First-principles data

compound; symmetry; theory; result; experimental value
spinel vanadium ferrite; -; DFT-r2SCAN; "maximum magnetic moment on an individual atom 3.63 Bohr magnetons; magnetisation μ0M 1.10 T; absolute spin polarisation at the Fermi level 100 %; E(lowest non-FM order) − E(FM) -165 meV per magnetic atom"; saturation moment per atom 0.103 μB (spinel, 4.2 K, at 11 kG, vibrating coil magnetometer)
magnesium hafnate; #161; an optimally tuned hybrid (PBE-based); "tuned short-range Fock exchange fraction α 29.7 %; second central moment of the Wannier function used in the tuning procedure 0.99 Å²"; -
LS2; #37; DFT-PBEsol; cell volume per atom 11 A^3/atom; volume 11.23 Å³/atom (293 K, diffraction)
(C₂H₂NCl₃)(Cl₂); #2; r2SCAN+D4; D_calc 1.85 g/cm^3; -
Cu₃Hg₂S₂Cl₃; #12; r2SCAN+rVV10; "D_calc 5.99 g/cm^3; signed distance to the hull of all other phases (positive above) 22 meV atom⁻¹; cohesive energy (E_coh) 2.92 eV per atom"; -
B2 NdMg; -; PBEsol with the coupling to phonons; electronic heat capacity coefficient γel 7.42 mJ/(mol K²); -
V₂FeB₇; #166; DFT-PBE; magnetization M 0.0 Bohr magnetons per atom; -
RhCuZn2; P4/mmm; DFT-r2SCAN; heat of formation -0.3 eV per atom; -